crystal  space group  system  functional  calculated band gap [eV]  observed
Ta2O5 (ditantalum pentoxide)  Cmmm  -  HSE06@PBE  3.98  Ta2O5 (phase not stated): band gap = 4.0 eV (approximate)
Mg5Cd  P-62m  -  DFT (r2SCAN)  0.00  -
Ga5P2As3  Imm2  -  DFT (PBEsol)  0.93  GaAs0.6P0.4 (alloy, F-43m): band gap = 1.91 eV (300 K)
NbO (niobium(II) oxide)  Pm-3m  (110) surface plane, 7.9 Å film  DFT (PBE)  0.00  bulk NbO (NaCl type, Pm-3m): band gap = 0 eV (a metal, no gap)
SbBr3 (antimony(III) bromide)  R-3  2D slab, 1 layer  r2SCAN+D4  3.35  -
Ga3AlSb2As2  Pm  -  DFT (r2SCAN)  0.74  -
Fe2CoNi  Cmcm  -  DFT (PBEsol)  0.00  -
InGaS2  P-3m1  2D slab, 3 layers  r2SCAN+D4  1.79  -
BaSrZrTiO6(100)  I-4  8.6 Å film  DFT (PBEsol)  2.83  -
Pb5S3Se2  R-3m  -  DFT (PBEsol)  0.17  -
CdI2-type stannic selenide  -  2D slab, 4 layers  LDA (VWN)  0.45  bulk SnSe2 (P-3m1): band gap = 1.0 eV
GeSiO4(100)  Pmn21  4.2 Å film  HSE06@PBE  1.88  -